DFT results

G0W0 from HSE06 predicts that CaV2O5 (Pmmn, orthorhombic) has a minimum spin-conserving direct band gap (HSE06+G0W0) of 4.00 eV, a splitting between majority- and minority-spin conduction band edges in HSE06-based G0W0 of 0.00 eV, a G0W0 quasiparticle band gap with an HSE06 starting point of 4.00 eV and a splitting between majority- and minority-spin valence band edges in HSE06-based G0W0 of 0.00 eV.

DFT-HSE06 predicts that Cd3(BO3)2 (Pnnm) has a calculated Eg of 3.23 eV.

DFT-HSE06 predicts that MgZn3O4 (Cm) has a calculated Eg of 3.08 eV. Measurements on MgZn3O4 (alloy, P63mc) find a band gap of 3.83 eV (film, optical absorption).

DFT-r2SCAN predicts that V8MoTc2 (C2/m) has a mean atomic volume of 13.5 Å³ per atom.

DFT-r2SCAN gives Mg8Pt2Sn (C2/m, monoclinic) a first-step mass loss due to Mg release of 13.8 %.

DFT-r2SCAN predicts that V2RuPt (Cmmm) has a compression modulus of 244 GPa.

DFT-r2SCAN gives the (0001) ZnSc3N2 surface (P6_3/mmc, hexagonal) a specific surface energy of 1.31 J/m².

DFT-r2SCAN gives RhAu8 (I4/mmm) an enthalpy of formation of 0.06 eV atom⁻¹.

DFT-r2SCAN predicts that CaNiGe2 (Cmcm) has a magnetic moment per atom of 0.00 μB/atom.

DFT-r2SCAN predicts that Co4AlGe3 (R3, rhombohedral) has a mass per unit volume of 8.22 g/cm3, a formation energy with respect to competing phases of 54 meV per atom, a cohesive energy per atom of 4.43 eV atom⁻¹ and a DOS at EF of 0.20 per eV per atom.

r²SCAN+U predicts that TlCr3O8 (C2/m) has a mass per unit volume of 4.44 g/cm3 and a formation energy with respect to competing phases of -12 meV per atom.

DFT-r2SCAN gives the (010) Fe3NiP2 surface (Pmc2_1, orthorhombic) a specific surface energy of 1.42 J/m².

DFT-r2SCAN predicts that Co4Pt (I4/m, tetragonal) has a maximum atomic magnetic moment μ_max of 2.04 Bohr magnetons, a Js of 1.58 T, a modulus of the electron spin polarization P(EF) of 73 % and a lowest energy among non-FM spin configurations, referenced to FM of 102 meV per magnetic atom.

r²SCAN+U+rVV10 predicts that Cu6CrO8 (Fm-3m, cubic) has a shear modulus of elasticity of 46 GPa and a Young's modulus of elasticity of 127 GPa.

r²SCAN+rVV10 gives ordered MgTe0.2Se0.8 (I-4m2, tetragonal) an enthalpy of formation of -1.35 eV atom⁻¹.

DFT-r2SCAN predicts that B2 VFe has a compression modulus of 108 GPa. Experimentally, it has a bulk modulus of 176 GPa (ultrasonic pulse-echo).

DFT-r2SCAN predicts that LiMgPtGe (F-43m, cubic) has a shear modulus of elasticity of 41 GPa and a Young's modulus of elasticity of 109 GPa.

DFT-r2SCAN gives the (100) Fe3Pt4Al surface (P4/mmm, tetragonal) a specific surface energy of 2.10 J/m².

DFT-r2SCAN predicts that K2In7 (P-3m1) has a magnetic moment per atom of 0.00 μB/atom.

DFT-r2SCAN predicts that Y2TiWO8 (I-4, tetragonal) has a mean atomic volume of 12.1 Å³ per atom.

r²SCAN+rVV10 gives HfOS (P2_13, cubic) a magnetic moment per atom of 0.00 μB/atom.

r²SCAN+U gives orthorhombic perovskite CaVO3 a maximum atomic magnetic moment μ_max of 0.75 Bohr magnetons, a Js of 0.00 T and a lowest energy among non-FM spin configurations, referenced to FM of -35 meV per magnetic atom.

DFT-r2SCAN predicts that Al2Se2S (Cc, monoclinic) has a compression modulus of 33 GPa.

the RPA on formation and cohesion (on r²SCAN's orbitals) predicts that PtIn (C2/m) (remark: from fcc In) has a RPA-calculated E_form of -0.554 eV atom⁻¹.

DFT-r2SCAN gives La4Mg3Ni2 (P2/m) a mass per unit volume of 5.08 g/cm3, a formation energy with respect to competing phases of 0 meV per atom, a cohesive energy per atom of 3.55 eV atom⁻¹ and a DOS at EF of 0.96 per eV per atom.

r²SCAN+U gives BaAg2MnV2O8 (P-3, trigonal) a shear modulus of elasticity of 30 GPa and a Young's modulus of elasticity of 81 GPa.

DFT-HSE06 predicts that Cs2Te5 (Cmcm, orthorhombic) has a calculated Eg^dir of 0.91 eV.

DFT-r2SCAN predicts that Zn2Fe2OTe3 (P-4m2) has a shear modulus of elasticity of 20 GPa and a Young's modulus of elasticity of 55 GPa.

the RPA on formation and cohesion (on r²SCAN's orbitals) gives benitoite-type BaSi4O9 a cohesive energy in the random-phase approximation of 6.13 eV atom⁻¹ and a RPA-calculated E_form of -3.14 eV atom⁻¹.

DFT-r2SCAN predicts that the (110) surface of Hf2TcCo (Fm-3m) has a WF of 4.41 eV.

DFT-r2SCAN predicts that MnPt4Cu3 (I4/mmm) has a mass per unit volume of 15.48 g/cm3, a formation energy with respect to competing phases of 7 meV per atom, a cohesive energy per atom of 5.04 eV atom⁻¹ and a DOS at EF of 0.41 per eV per atom.

DFT-r2SCAN predicts that NaSbSe2 (R-3m, rhombohedral) has a magnetic moment per atom of 0.00 μB/atom.